Simulation summary

## rhombohedral gallium oxide (No. 160)
r2SCAN results
cell volume per atom: 10 Å³/atom
lab value: Ga2O3 (C2/m): volume = 10.44 Å³/atom (273 K, diffraction)

## orthorhombic AuLaOS (No. 67)
MACE-MPA-0+D3(BJ) (machine-learned potential) results
cell volume per atom: 19 Å³/atom